Crystal & Symmetry & System & Functional & Remark & Theoretical minimum direct energy gap [eV] & measured \\
\hline
ε-FeSi & P213 & - & GW (G0W0 from PBE) & doubtful: the step to a band edge, which was taken from another method's bands, may not hold here & 0.214 & smallest direct gap = 0.08 eV (single crystal, 4.2 K, infrared reflectivity and THz spectroscopy) \\
Cd₃SeTe₂ & Imm2, #44 & +1.5% biaxial strain in the (010) plane & WC & - & 0.484 & - \\
wurtzite aluminum phosphide & - & - & DFT-PBE & - & 2.353 & AlP (phase not stated): smallest direct gap = 3.62 eV (77 K) \\
cubic sodium selenoantimonate & I-43m, #217 & - & GW (G0W0 from PBEsol) & - & 2.071 & - \\
ClNZn₂ & P3m1, #156 & -1% biaxial strain in the (0001) plane & PBEsol0 & - & 1.599 & unstrained ClNZn2 (Pna21): band gap = 3.21 eV \\
Ge3Hf3N8 & P-6 & - & HSE06@PBE & - & 2.904 & - \\
Ge₂SbScTe₅ & P3m1, #156 & - & rev-vdW-DF2 & - & 0.423 & - \\
InGaAlAs3 & Imm2 & +1.5% biaxial strain in the (100) plane & optB88-vdW & doubtful: the gap is so narrow that the bands may be crossed or inverted & 0.075 & - \\
GaAl₅As₆ (gallium aluminum arsenide) & Cm, #8 & +2% uniaxial strain along [100] & HSE06@PBE & - & 1.699 & - \\
FGaHfN₂ & P-6m2, #187 & - & DFT (LDA) & - & 1.412 & - \\
Hf3SnO8 & P4/mmm & - & HSE06@PBE & - & 3.174 & - \\
titanium orthosilicate & F-43m, #216 & - & GW (G0W0 from PBE) & - & 7.036 & - \\
3R-molybdenum disulfide & R3m, #160 & -0.5% biaxial strain in the (0001) plane & PBE+D3(BJ) & - & 1.833 & - \\
silica & P6₄22, #181 & +2.4% uniaxial strain along [1-100] & DFT-PBE & - & 5.730 & unstrained SiO2 (P42/mnm): optical gap = 8.75 eV (single crystal, 290 K, optical absorption threshold) \\
Sn2SSe & - & sheet, +2.4% uniaxial strain along a shortest lattice vector & DFT-PBE & - & 0.969 & - \\
scandium borate & R-3c, #167 & on the lattice of AlBO3 & BLYP & - & 4.969 & - \\
BMgNaO₃ & C2/c, #15 & +1% uniaxial strain along [100] & PBE+D3(BJ) & - & 3.602 & - \\
ordered Hf₀.₂₅Ti₀.₇₅O₂ & P-42m, #111 & - & PBE0 & - & 4.932 & - \\
ordered PbS₀.₂₅Se₀.₂₅Te₀.₅ & P2/m, #10 & +3.6% shear strain between [100] and [010] & HSE03 & - & 0.755 & - \\
yttrium orthoaluminate & R32, #155 & +2.4% uniaxial strain along [1-100], other dimensions held & DFT-PBE & - & 4.140 & - \\
Y5Ga2N7 & R3m & - & DFT (LDA) & - & 1.178 & - \\
ordered Cd₀.₂₅Mg₀.₂₅Zn₀.₅Se & P-42m, #111 & +1.6% biaxial strain in the (110) plane & DFT-PBEsol & - & 0.956 & - \\
CaAgAs & P-62m & +1.6% biaxial strain in the (0001) plane & LDA+SOC & doubtful: the gap is so narrow that the bands may be crossed or inverted & 0.087 & - \\
BaHSiTl & P3m1, #156 & - & GW (G0W0 from PBE) & - & 0.287 & - \\
Ca₂OS & P4/mmm, #123 & on the lattice of Cd2SO & DFT-r2SCAN & - & 2.502 & - \\
HfPtS4 & P2/m & -2% biaxial strain in the (100) plane & PBE0@PBE & - & 2.304 & - \\
ordered NaCl₀.₅I₀.₅ & R-3m, #166 & - & HSE06@PBE & - & 4.223 & - \\
Mg2SnSiN4 & I-4 & +3% biaxial strain in the (001) plane & HSE06@PBE & - & 3.542 & - \\
PbZnS2 & R-3m & - & revPBE & doubtful: the gap is so narrow that the bands may be crossed or inverted & 1.007 & - \\
indium(III) iodide & P2₁/c, #14 & +3% biaxial strain in the (001) plane, other dimensions held & DFT (LDA) & - & 1.814 & - \\
fluorite MgF2 & Fm-3m & - & HSEsol & - & 8.901 & MgF2 (P42/mnm): band gap = 12.0 eV \\
CKNS & Pbcm, #57 & - & vdW-DF & - & 4.135 & - \\